How well do first-principles methods describe Th2Ni17-type Gd2Ni17?

### Net moment
| source | value | notes |
|---|---|---|
| r2SCAN | 0.269 μB/atom | calculated |
| lab | 0.493 μB | saturation moment per atom, possible nickel contamination, not corrected |
| lab | 0.463 μB | saturation moment per atom, corrected for about 2% nickel impurity |

### Density
| source | value | notes |
|---|---|---|
| r2SCAN | 9.32 g/cm³ | calculated |
| lab | 8.796 g/cm³ | from lattice constants |

### Volume
| source | value | notes |
|---|---|---|
| r2SCAN | 12.31 Å³/atom | calculated |
| lab | 13.02 Å³/atom | diffraction |